Calculated properties

According to r²SCAN+rVV10 shifted to the HSE06 gap, C12H6MnN2O4 [C2/c] has a refractive index at long wavelengths of 1.76, an electronic permittivity of 3.11, a refractive index at 589 nm of 1.84, a birefringence at long wavelengths of 0.370, a birefringence at 589 nm of 0.406 and a Abbe number of 9.2.
According to r²SCAN+rVV10 shifted to the HSE06 gap, the palladium sulfide PdS2 [C2/m, no. 12] has a refractive index at long wavelengths of 3.74, an electronic permittivity of 14.0, a refractive index at 589 nm of 4.14, a birefringence at long wavelengths of 1.014, a birefringence at 589 nm of 1.632 and an onset of direct absorption at 1 per μm of 1.11 eV.
At the r²SCAN+rVV10 shifted to the HSE06 gap level, K4CeBi3S8 [R-3m] shows a refractive index at long wavelengths of 2.33, an electronic permittivity of 5.42, a refractive index at 589 nm of 2.43, a birefringence at long wavelengths of 0.170, a birefringence at 589 nm of 0.210 and an onset of direct absorption at 1 per μm of 2.58 eV.
At the r²SCAN+rVV10 shifted to the HSE06 gap level, Sn4GeTe5 [I4, no. 79] shows a refractive index at long wavelengths of 6.61, an electronic permittivity of 43.8, a refractive index at 589 nm of 3.66, a birefringence at long wavelengths of 0.989, a birefringence at 589 nm of 1.990 and an onset of direct absorption at 1 per μm of 0.63 eV.
At the r²SCAN shifted to the HSE06 gap level, SrAlON [Pca2_1, no. 29] shows a refractive index at long wavelengths of 1.93, an electronic permittivity of 3.73, a refractive index at 589 nm of 1.97, a birefringence at long wavelengths of 0.073, a birefringence at 589 nm of 0.084 and a Abbe number of 30.
According to r²SCAN+rVV10 shifted to the HSE06 gap, the cesium indium tin chloride CsInSnCl6 [P312, no. 149] has a refractive index at long wavelengths of 1.76, an electronic permittivity of 3.09, a refractive index at 589 nm of 1.80, a birefringence at long wavelengths of 0.034, a birefringence at 589 nm of 0.037 and a Abbe number of 24.
At the r²SCAN+rVV10 shifted to the HSE06 gap level, the barium actinium aluminum sulfide BaAcAlS4 [P2_1/m, no. 11] shows a refractive index at long wavelengths of 2.23, an electronic permittivity of 4.95, a refractive index at 589 nm of 2.31, a birefringence at long wavelengths of 0.052, a birefringence at 589 nm of 0.053 and a Abbe number of 20.
At the r²SCAN+rVV10 shifted to the HSE06 gap level, Rb3Hg2Br5Cl2 [I4/mmm, no. 139] shows a refractive index at long wavelengths of 1.98, an electronic permittivity of 3.93, a refractive index at 589 nm of 2.19, a birefringence at long wavelengths of 0.051, a birefringence at 589 nm of 0.014 and an onset of direct absorption at 1 per μm of 1.94 eV.
At the r²SCAN+rVV10 shifted to the HSE06 gap level, the francium sodium lutetium bromide Fr2NaLuBr6 [Fm-3m, no. 225] shows a refractive index at long wavelengths of 1.80, an electronic permittivity of 3.25, a refractive index at 589 nm of 1.84, a Abbe number of 33, an onset of direct absorption at 1 per μm of 5.72 eV and a calculated onset above band gap of 0.15 eV.
At the r²SCAN shifted to the HSE06 gap level, the strontium copper zirconium selenide Sr2Cu2ZrSe5 [C2/m, no. 12] shows a refractive index at long wavelengths of 2.95, an electronic permittivity of 8.73, a refractive index at 589 nm of 3.76, a birefringence at long wavelengths of 0.379, a birefringence at 589 nm of 1.585 and an onset of direct absorption at 1 per μm of 0.90 eV.
At the r²SCAN shifted to the HSE06 gap level, the calcium bismuth hafnium oxide Ca2BiHfO6 [R3, no. 146] shows a refractive index at long wavelengths of 2.72, an electronic permittivity of 7.39, a refractive index at 589 nm of 1.99, a birefringence at long wavelengths of 0.021, a birefringence at 589 nm of 0.129 and an onset of direct absorption at 1 per μm of 1.21 eV.
According to r²SCAN shifted to the HSE06 gap, the barium calcium hydride Ba4CaH10 [R-3m, no. 166] has a refractive index at long wavelengths of 1.83, an electronic permittivity of 3.34, a refractive index at 589 nm of 1.90, a birefringence at long wavelengths of 0.005, a birefringence at 589 nm of 0.006 and an onset of direct absorption at 1 per μm of 3.17 eV.
According to r²SCAN+rVV10 shifted to the HSE06 gap, AsS [Pbcn, no. 60] has a refractive index at long wavelengths of 3.12, an electronic permittivity of 9.75, a refractive index at 589 nm of 3.60, a birefringence at long wavelengths of 0.246, a birefringence at 589 nm of 0.618 and an onset of direct absorption at 1 per μm of 1.37 eV. Experimentally, AsS (realgar, P21/c) has a refractive index of 2.684 (at 589 nm, biaxial crystal) and a size of the birefringence of 0.166 (at 589 nm).
According to r²SCAN+U shifted to the HSE06 gap, the rubidium potassium cerium chloride RbK2CeCl6 [P2_1/c, no. 14] has a refractive index at long wavelengths of 1.53, an electronic permittivity of 2.33, a refractive index at 589 nm of 1.54, a birefringence at long wavelengths of 0.007, a birefringence at 589 nm of 0.007 and a Abbe number of 63.
According to r²SCAN shifted to the HSE06 gap, ScGa2AlS6 [C2/c] has a refractive index at long wavelengths of 2.48, an electronic permittivity of 6.13, a refractive index at 589 nm of 2.62, a birefringence at long wavelengths of 0.051, a birefringence at 589 nm of 0.045 and an onset of direct absorption at 1 per μm of 2.66 eV.
At the r²SCAN+U+rVV10 shifted to the HSE06 gap level, the potassium silver vanadium chloride K2AgVCl6 [C2/m, no. 12] shows a refractive index at long wavelengths of 1.78, an electronic permittivity of 3.18, a refractive index at 589 nm of 1.84, a birefringence at long wavelengths of 0.096, a birefringence at 589 nm of 0.143 and an onset of direct absorption at 1 per μm of 2.66 eV.
At the r²SCAN shifted to the HSE06 gap + SOC level, the rubidium sodium protactinium oxide RbNa3Pa4O12 [Im-3, no. 204] shows a refractive index at long wavelengths of 1.93, an electronic permittivity of 3.74, a refractive index at 589 nm of 1.97, a Abbe number of 36, an onset of direct absorption at 1 per μm of 5.01 eV and a calculated onset above band gap of 0.60 eV.
At the r²SCAN+U shifted to the HSE06 gap level, CaCo2Si4O12 [C2, no. 5] shows a refractive index at long wavelengths of 1.83, an electronic permittivity of 3.36, a refractive index at 589 nm of 1.90, a birefringence at long wavelengths of 0.055, a birefringence at 589 nm of 0.079 and a Abbe number of 13.
At the r²SCAN+U shifted to the HSE06 gap level, MgFeV(P2O7)2 [P1] shows a refractive index at long wavelengths of 1.70, an electronic permittivity of 2.89, a refractive index at 589 nm of 1.73, a birefringence at long wavelengths of 0.069, a birefringence at 589 nm of 0.077 and a Abbe number of 30.
According to r²SCAN shifted to the HSE06 gap, the sodium manganese uranium selenide Na2MnUSe4 [P2/m, no. 10] has a refractive index at long wavelengths of 2.39, an electronic permittivity of 5.69, a refractive index at 589 nm of 2.60, a birefringence at long wavelengths of 0.225, a birefringence at 589 nm of 0.382 and an onset of direct absorption at 1 per μm of 2.39 eV.
At the r²SCAN+U+rVV10 shifted to the HSE06 gap level, the lithium thallium manganese chloride LiTl2MnCl5 [Cmc2_1, no. 36] shows a refractive index at long wavelengths of 1.95, an electronic permittivity of 3.81, a refractive index at 589 nm of 2.01, a birefringence at long wavelengths of 0.033, a birefringence at 589 nm of 0.041 and a Abbe number of 23.
At the r²SCAN+U shifted to the HSE06 gap level, CsMn(HSO4)(SO4)·2H2O [P1, no. 1] shows a refractive index at long wavelengths of 1.55, an electronic permittivity of 2.41, a refractive index at 589 nm of 1.56, a birefringence at long wavelengths of 0.025, a birefringence at 589 nm of 0.026 and a Abbe number of 77.
At the r²SCAN shifted to the HSE06 gap level, 36H-SiC [P3m1] shows a refractive index at long wavelengths of 2.50, an electronic permittivity of 6.25, a refractive index at 589 nm of 2.57, a birefringence at long wavelengths of 0.034, a birefringence at 589 nm of 0.041 and a Abbe number of 31. In experiments on SiC (3C, F-43m), the electronic permittivity is 6.5. In experiments on SiC (6-layer polytype, P63mc), the size of the birefringence is 0.043 (at 589 nm, Thibault's sodium-light value). In experiments on SiC (phase not stated), the refractive index is 2.68 (average index).
According to r²SCAN shifted to the HSE06 gap, Er3Al5O12 [Ia-3d] (remark: 4f levels left out) has a refractive index at long wavelengths of 1.79, an electronic permittivity of 3.20, a refractive index at 589 nm of 1.81, a Abbe number of 67, an onset of direct absorption at 1 per μm of 7.04 eV and a calculated onset above band gap of 0.58 eV. Experiment gives Er3Al5O12 (Ia-3d) a refractive index of 1.857 (garnet, at 589 nm).